{"compound": "Ga4PN3", "space_group": "P-43m", "system": "on the lattice of Al4PN3", "method": "DFT (PBEsol)", "bulk modulus B [GPa]": 185}
{"compound": "ordered ZnS0.5Se0.5", "space_group": "P-4m2, no. 115", "system": "(001)-plane biaxial strain: +1.5%, cell clamped out of plane", "method": "CHGNet 0.3.0+D3(BJ) (machine-learned potential)", "softest optical mode frequency at q = 0 (negative if unstable) [cm^-1]": 83.25}
{"compound": "alpha-PbO2-type tin(IV) oxide", "space_group": "Pbcn, no. 60", "measured": "SnO2 (Pbcn): band gap = 3.74 eV (film, optical transmission)", "method": "HSE06 hybrid DFT", "computed energy band gap [eV]": 2.7}
{"compound": "ordered Hf0.5Zr0.5Se2", "system": "2D sheet, in-plane uniaxial ε = -1.2%, ⊥ shortest lattice translation", "method": "DFT (PBE)", "remark": "doubtful: the gap is so narrow that the bands may be inverted", "harmonic average of the effective mass of holes over crystal directions [m₀]": 0.163}